Simulation summary

DFT (r2SCAN) run on fcc germanium, spin polarisation off finished: volumetric mass density = 6.34 g/cc, cohesive energy of the solid = 3.30 eV/atom, density of states at the Fermi level = 0.43 per eV per atom; vs experiment: Ge (Fd-3m): cohesive energy = 377 kJ/mol (atomisation enthalpy); Ge (fcc, Fd-3m): density = 5.32 g/cm³ (293 K)
r2SCAN+rVV10 run on CoNbTe5 in Cmcm, No. 63 finished: volumetric mass density = 7.21 g/cc, decomposition energy (negative if stable) = 29 meV/atom, cohesive energy of the solid = 3.78 eV/atom, density of states at the Fermi level = 0.41 per eV per atom
RPBE run on Ga3MgSc5 in P63/mcm, No. 193, (10-10) facet (remark: on the Sc2Ga side of (10−10), with the saddle 0.44 eV below the gas) finished: dissociative adsorption barrier of gas-phase H2O (RPBE) = 0.00 eV
DFT (r2SCAN) run on KPt5 in P6/mmm, No. 191, (10-10) facet finished: electron work function = 3.2 eV
DFT (r2SCAN) run on GeNiY2 in P21/m, No. 11 finished: theoretical band gap = 0.0 eV
DD-r2SCANH with spin-orbit coupling run on CaO4Rh2 in Pnma, No. 62 finished: theoretical band gap = 2.5 eV
r2SCAN+rVV10, against HSE06's band edges run on ZnInAsSe in R3m, interstitial Pd finished: donor CTL below the CB minimum = 0.65 eV, deepest defect level measured from the nearest band edge = 0.37 eV
DFT (r2SCAN) run on Pd4Te in Fdd2, No. 43, (331) facet finished: γ_surf = 1.0 J/m²
DFT (r2SCAN) run on Co3Ga2Mn3 in Pmmm, No. 47 finished: compression modulus = 103 GPa
DFT (r2SCAN) run on Y2MgCu4Ge4 in Immm finished: volumetric mass density = 6.61 g/cc, decomposition energy (negative if stable) = 50 meV/atom, cohesive energy of the solid = 4.22 eV/atom, density of states at the Fermi level = 0.23 per eV per atom
QSGW with the vertex run on BaAg2SnS4 in I222 finished: quasiparticle band gap from QSGW including vertex corrections = 1.75 eV, minimum direct band gap from QSGW with vertex corrections = 2.44 eV; vs experiment: band gap = 1.88 eV (orthorhombic, single crystal)
DFT-PBEsol run on ScGe2 (scandium digermanide) in Cmcm, No. 63, (111) facet finished: electron work function = 4.1 eV
DFT (r2SCAN) run on AuSn3Tl2 in Cm, No. 8 finished: volume per atom = 28 Å3/atom
DFT (r2SCAN) run on L21 GaNi2Sc, (210) facet, spin polarisation off finished: γ_surf = 1.8 J/m²
DFT (r2SCAN) run on CuGaSeS in I212121 finished: volumetric mass density = 5.04 g/cc, decomposition energy (negative if stable) = 8 meV/atom, cohesive energy of the solid = 3.69 eV/atom
hybrid DFT (HSE06) run on HgIn4Te3 in P21/m finished: theoretical band gap = 0.0 eV
DFT (r2SCAN) run on B3Pd7 in P63mc, No. 186, (10-12) facet finished: γ_surf = 1.6 J/m²
DFT (r2SCAN) run on BGd5O13Si2 in Pm, No. 6 (remark: the magnetic order is undecided) finished: net spin moment = 0.3 μB per atom
RPBE run on YSc2SbTe3 in P21/m, (001) surface finished: adsorption energy of atomic hydrogen at the GGA-RPBE level = 0.88 eV, OH adsorption energy (RPBE) = -0.21 eV, RPBE-calculated ΔE_ads(H) − ΔE_ads(OH) = 1.09 eV
r2SCAN+rVV10 run on Al3Ba3N5 in P-1, No. 2, (10-1) facet finished: electron affinity E_ea calculated with a semilocal XC functional = -0.28 eV, semilocal ionisation potential IP = E_vac − E_V = 1.78 eV
r2SCAN+rVV10 run on InSe (indium monoselenide) in Pnnm, No. 58 finished: compression modulus = 32 GPa; vs experiment: InSe (3-layer polytype, R3m): bulk modulus = 24 GPa (single crystal, single-crystal X-ray diffraction under pressure)
DFT (r2SCAN) run on CrSiZr in Pnma, No. 62, (111) facet finished: electron work function = 3.7 eV
DFT-PBEsol run on tetragonal tantalum in P42/mnm, No. 136, (110) facet finished: electron work function = 4.3 eV; vs experiment: Ta (bcc, Im-3m): work function = 4.95 eV (single crystal, (110) face)
r2SCAN+rVV10 run on Ba3In2O6 in I4/mmm, No. 139 finished: net spin moment = 0.0 μB per atom
DFT (r2SCAN) run on C2GaNb3 in P63/mmc, No. 194 finished: volumetric mass density = 7.73 g/cc, decomposition energy (negative if stable) = -1 meV/atom, cohesive energy of the solid = 6.87 eV/atom, density of states at the Fermi level = 0.26 per eV per atom
r2SCAN+rVV10 run on In2TiO5 in Pnma finished: net spin moment = 0.0 μB per atom
DFT (r2SCAN) run on LaZn11 in I41/amd finished: volume per atom = 16 Å3/atom
DFT (r2SCAN) run on N5TiZr4 in I4/m, No. 87, (001) facet finished: F adsorption energy (r2SCAN) = -2.501 eV
DFT (r2SCAN) run on CaCoAsH in P4/nmm finished: theoretical band gap = 0.0 eV
DFT (r2SCAN) run on Mg3MoO6 in R3, No. 146, (10-17) facet finished: γ_surf = 1.1 J/m²
hybrid DFT (HSE06) run on B6CLi in Amm2, No. 38 finished: theoretical E_g^dir = 2.35 eV
DFT (r2SCAN) run on Bi2Mg2Sr in P-3m1, No. 164 finished: lowest antisite pair formation energy = 2.20 eV